Computed values

Crystal, Space group, Method, Tc within anisotropic Migdal-Eliashberg theory at the r2SCAN level [K], measured
L12 lanthanum tristannide, "Pm-3m, no. 221", anisotropic Eliashberg theory in r2SCAN, 6.5, superconducting temperature = 6.4 K (roughly)
Ga12PtLa4, "Im-3m, no. 229", anisotropic Eliashberg theory in r2SCAN, 0.2, -
Zr7TaN8, P-6m2, anisotropic Eliashberg theory in r2SCAN, 3.6, -
ZrAs, Fm-3m, anisotropic Eliashberg theory in r2SCAN, 7.9, -
TcMoSc5C7, "Amm2, no. 38", anisotropic Eliashberg theory in r2SCAN, 0.0, -
Al2Ba3Ge4, "P31m, no. 157", anisotropic Eliashberg theory in r2SCAN, 7.4, -
Pt2ScSi, "Cmcm, no. 63", anisotropic Eliashberg theory in r2SCAN, 0.2, -
PbLa2Se, "P4/mmm, no. 123", anisotropic Eliashberg theory in r2SCAN, 0.0, -
Sc8AsSe7, "Fm-3m, no. 225", anisotropic Eliashberg theory in r2SCAN, 2.5, -
OsTh4CSb2, "P-3m1, no. 164", anisotropic Eliashberg theory in r2SCAN, 2.9, -
Ru2YHoB4, "Pmc21, no. 26", anisotropic Eliashberg theory in r2SCAN, 21.3, -
BiSnIn, "R3m, no. 160", anisotropic Eliashberg theory in r2SCAN, 7.5, -
PbAc2Se, "P4/mmm, no. 123", anisotropic Eliashberg theory in r2SCAN, 0.0, -
PaZr5N6, C2/m, anisotropic Eliashberg theory in r2SCAN, 7.2, -
Ho4NiGa12, Im-3m, anisotropic Eliashberg theory in r2SCAN, 0.0, -
GaTi2N, "P63/mmc, no. 194", anisotropic Eliashberg theory in r2SCAN, 0.0, -
V3Ta2Ge, "P63/mmc, no. 194", anisotropic Eliashberg theory in r2SCAN, 11.5, -
OsSm3, "Pnma, no. 62", anisotropic Eliashberg theory in r2SCAN, 0.4, -
rock-salt hafnium(III) nitride, -, anisotropic Eliashberg theory in r2SCAN, 13.8, superconducting temperature = 8.8 K (B1 (NaCl))
Ta2B2C, "R-3m, no. 166", anisotropic Eliashberg theory in r2SCAN, 6.4, -
Pt2IrRa6, "C2/m, no. 12", anisotropic Eliashberg theory in r2SCAN, 0.0, -
PdTe2 (palladium ditelluride), "Pa-3, no. 205", anisotropic Eliashberg theory in r2SCAN, 5.3, PdTe2 (P-3m1): superconducting temperature = 1.7 K
MnP-type PtGe, Pnma, anisotropic Eliashberg theory in r2SCAN, 0.1, superconducting temperature = 0.4 K
ZrRhSn, F-43m, anisotropic Eliashberg theory in r2SCAN, 10.8, -